First-principles data

Q: What does MACE-MPA-0 (machine-learned potential) give for MoAg$_2$BaS$_4$ (I222) (remark: not the ground state; doubtful: it relaxed to a cell whose proportions differ from the given one's by over 8%; without LO-TO splitting)?
A: The highest Γ-point phonon frequency is 300 cm-1.

Q: What does PET-OMAD-S (machine-learned potential) give for Cu2TlGaSe4 (I-4)?
A: The G$_H$ is 21.97 GPa, the Hill Young's modulus E$_H$ is 58.79 GPa, the ω$_{max}$(Γ) of the simulation cell is 222.8 cm-1, the energy of mixing ΔE$_{mix}$ (reference states: CuGaSe$_2$ and CuTlSe$_2$, both in space group I$\bar{4}$2d) is 6.869 meV/atom, the Poisson's ratio (Hill) is 0.338 and the polycrystalline longitudinal elastic wave velocity v$_l$ is 3.744 km s⁻¹.

Q: What does PBEsol give for InLi$_2$Pt (P4/mmm) (cell parameters taken from PtAu$_2$In)?
A: The avg. NN distance r$_{NN}$ is 2.877 Å and the mean distance between the lithium site and the 12 closest atoms is 2.893 Å.

Task: estimate the v2-sregTM result for Mn$_2$BaPAs (I4mm).
Answer: magnetic moment 0.65 Bohr magnetons per atom

Q: What does PBEsol give for ScCaNaF$_6$ (P3)?
A: The computed band gap is 6.44 eV.

Q: What does rMS-RPBEl give for Sr2Cu2ZnO2Se2 (I4/mmm)?
A: The computed lowest direct bandgap is 0.690 eV.
As measured, Sr2Cu2ZnO2Se2 (I4/mmm) has a band gap of 2.2 eV.

Q: What does MACE-MPA-0 (machine-learned potential) give for Zn$_2$Rh$_4$HfMg (P4/mmm)?
A: The volume per atom is 14.9 Å3/atom.

Q: What does PBEsol+DMFT give for AlRhZrCa (F$\bar{4}$3m)?
A: The largest screened d-shell local moment in the paramagnetic phase is 0.000 μ_B and the maximum instantaneous local moment of a d shell is 1.221 μ_B.

Task: estimate the HSE06 result for Cd$_2$Mg$_2$CsP$_3$ (P4mm) (cell parameters taken from CsMg$_2$Cd$_2$As$_3$).
Answer: computed band gap 1.79 eV

Q: What does optB88-vdW give for PtSrAs$_2$ (P2/m)?
A: The electronic DOS in a window of about ±0.2 eV centered on the Fermi energy is 0.121 states/eV per atom.

Task: estimate the r2SCAN result for SnGa$_6$ZnN$_8$ (P$\bar{4}$2m).
Answer: enthalpy of formation -0.46 eV/atom

Task: estimate the HSE06 result for Cu₂SrGeSi (I4mm) (on the lattice of SrAg2GeSi).
Answer: electronic DOS in a window of about ±0.2 eV centered on the Fermi energy 0.313 states/eV per atom

Task: estimate the PBEsol+DMFT result for Ruddlesden-Popper Fe$_2$Sr$_3$O$_6$ (I4/mmm) (applied [001]–[110] shear of +1.5%) (remark: not the ground state).
Answer: largest screened d-shell local moment in the paramagnetic phase 4.626 μ_B and maximum instantaneous local moment of a d shell 4.660 μ_B

Q: What does LDA give for Zn$_3$CuTe$_4$ (P$\bar{4}$3m) (remark: doubtful: it includes the strain energy of another functional's geometry)?
A: The enthalpy of formation is -0.27 eV/atom.

Q: What does HSE06 give for HfLuN (P$\bar{6}$m2) (cell parameters taken from ScHfN)?
A: The frequency of the lowest Γ-point optical mode (negative values denote imaginary frequencies) is 63.82 cm-1.

Q: What does rVV10 give for Nb$_2$HfTe$_6$ (P$\bar{3}$1m)?
A: The computed band gap is 0.00 eV.

Q: What does PBEsol give for CdZnBa$_4$ (Cmmm) (ε$_{biax}$ = -4.5% in the (001) plane, all other strains zero) (remark: without LO-TO splitting)?
A: The highest Γ-point phonon frequency is 116 cm-1.

Task: estimate the N12 result for Pb$_2$SnO$_6$ (C2/m) (remark: doubtful: the gap is so narrow that the bands may be inverted).
Answer: hole effective mass (harmonic mean over directions) 2.477 m₀

Q: What does r2SCAN give for MoTiCN (P31m) (cell parameters taken from HfMoCN) (remark: doubtful)?
A: The ρ$_{ph}$(300 K) in the ab plane is 208.0 μΩ cm, the c-axis electron-phonon resistivity at 300 K is 134.6 μΩ cm, the λ$_{ep}$ is 1.194 and the electron mean free path (EMFP) at 300 K is 1.221 nm.

Task: estimate the rVV10 result for TaSn$_2$Se$_4$Te$_2$ (P3m1).
Answer: volume per atom 27.6 Å3/atom

Q: What does LDA give for PdSe$_2$F (C222$_1$) (remark: doubtful: it includes the strain energy of another functional's geometry)?
A: The enthalpy of formation is -0.62 eV/atom.

Q: What does PBEsol on HSE06 bands + spin-orbit coupling give for B$_2$PSb (R3m) (+3% biaxial strain parallel to (11$\bar{2}$0)) (remark: doubtful)?
A: The 300 K hole mobility μ$_p$, avg. over crystal directions is 2115 cm² V⁻¹ s⁻¹, the mean mobility of holes parallel to the strained plane at 300 K is 1282 cm² V⁻¹ s⁻¹ and the component of the hole mobility tensor normal to the strained plane at 300 K is 3781 cm² V⁻¹ s⁻¹.

Task: estimate the TM result for Zn$_4$HgTe$_5$ (I$\bar{4}$m2).
Answer: enthalpy of formation -0.28 eV/atom

Task: estimate the LDA result for Rh$_3$P$_3$ICl$_5$ (P31m).
Answer: enthalpy of formation -0.86 eV/atom